potassium iron(II) fluoride in I4/mcm by PBEsol+U -> maximum atom-resolved spin moment 3.872 μ_B [observed: KFeF3 (Pm-3m): ordered moment 4.42 μB (for Fe)]